| formula | system | theory | remark | ω_max(Γ) [cm-1] | observed |
|---|---|---|---|---|---|
| NiAs-type aluminum arsenide | (0001) biaxial strain, ε = +1.2% | PET-MAD-S 1.6 (machine-learned potential) | without LO-TO splitting | 392 | unstrained AlAs (zinc blende, F-43m): highest zone-centre phonon = 363 cm⁻¹ (Raman) |